Fe (I4/mmm, no. 139), -1% (001) biaxial strain; PBEsol; volume 10.1 Å³ per atom; vs experiment: unstrained Fe (Im-3m): volume 11.64 Å³/atom (10 K, diffraction)